* orthorhombic CrAs, (0 1 0) surface, 7.2 Å film: DFT (r2SCAN) electronic density of states near the Fermi level (within about 0.4 eV) 0.389 states/eV per atom, spin polarization near EF 80.24 %, largest local magnetic moment (spin contribution) 3.372 μB
* NaLiNb2O6 (R3): DFT-PBEsol (remark: doubtful: it includes the strain energy of another functional's geometry) enthalpy of mixing ΔH_mix from the R3c end members LiNbO3 and NaNbO3 15.25 meV/atom
* TiHfZrNbO8 (No. 47): DFT-PBE (remark: doubtful) electronic density of states near the Fermi level (within about 0.4 eV) 0.310 states/eV per atom
* hexagonal ReB2, substitutional carbon impurity at the boron site (C_B), 1 in 16: DFT-PBEsol electronic density of states near the Fermi level (within about 0.4 eV) 0.185 states/eV per atom
* AgCuS (No. 63): SevenNet-l3i5 (machine-learned potential) atomic volume 19.4 Å³/atom [expt.: volume 18.00 Å³/atom (diffraction)]
* LiBe2PbGe (No. 129), (1 0 0) surface, 3.9 Å film: DFT-PBE average distance from each atom to its closest neighbor 2.398 Å, extent of the slab's atomic coordinates along the surface normal 2.333 Å, closest atom–atom distance 2.137 Å
* rocksalt ZrN: DFT (r2SCAN) atomic volume 12.1 Å³/atom [expt.: volume 11.99 Å³/atom (diffraction)]
* YTi2Ga4 (No. 139), (1 0 1) surface, 8.3 Å film: DFT (r2SCAN) electronic density of states near the Fermi level (within about 0.2 eV) 0.705 states/eV per atom
* BiSbSeTe2 (R3m): r²SCAN+rVV10 (remark: doubtful: it includes the strain energy of another functional's geometry) formation energy per atom -0.23 eV atom⁻¹
* CSi2N4 (P21/m), (010) surface, 5.5 Å film: DFT-PBE calculated bandgap 2.38 eV
* HfSn3Se6S2, sheet: HSE06@PBE calculated bandgap 0.94 eV
* ScInGa4Al6N12 (P1): DFT (r2SCAN) atomic volume 11.4 Å³/atom
* ZrGe2SiO8 (No. 65), (0 1 0) surface, 9.6 Å film: SCAN E_vac − E_CBM 4.81 eV
* SnPbSTe (No. 160), (11-20) surface, 4.4 Å film: HSEsol calculated bandgap 1.80 eV
* HfZrN2 (No. 187), (11-20) surface, 4.7 Å film: DFT-PBEsol electronic density of states near the Fermi level (within about 0.2 eV) 0.648 states/eV per atom
* Cu3In2AlO6 (No. 12): MACE-MPA-0+D3(BJ) (machine-learned potential) bulk modulus B 137 GPa
* C (No. 166), ultrathin sheet, 5 layers: rev-vdW-DF2 cleavage energy 0.41 J m⁻²
* ZrAlC2 (No. 123), (1 1 0) surface, 4.6 Å film: DFT-PBEsol work function 4.21 eV
* Bi2Se (P-3m1), Fe substituting for Bi (site 3 of 4), 4.17% Fe: rev-vdW-DF2 electronic density of states near the Fermi level (within about 0.4 eV) 0.538 states/eV per atom, spin polarization near EF -11.59 %, total spin moment per cell 2.482 μB, largest local magnetic moment (spin contribution) 2.534 μB
* PbZrBr6 (No. 149), ultrathin sheet, 2 layers: r²SCAN+D3(BJ) cleavage energy 0.16 J m⁻²
* IrPd3 (No. 11), (0 1 0) surface, 7.7 Å film: PW91 electronic density of states near the Fermi level (within about 0.2 eV) 1.634 states/eV per atom
* tiemannite (HgSe), (1 1 0) surface, 4.3 Å film: hybrid DFT (HSE06) calculated lowest direct bandgap 1.881 eV [expt.: bulk HgSe (F-43m): band gap 0.0 eV (zero-gap material)]
* orthorhombic perovskite SrZrO3 (No. 62): DFT-PBE formation energy per atom -3.32 eV atom⁻¹ [expt.: formation enthalpy -1768 kJ/mol (orthorhombic perovskite, powder, 298.15 K, emf third-law analysis combined with binary oxide data)]
* InAlO3 (No. 160): DFT-PBE bulk modulus B 182 GPa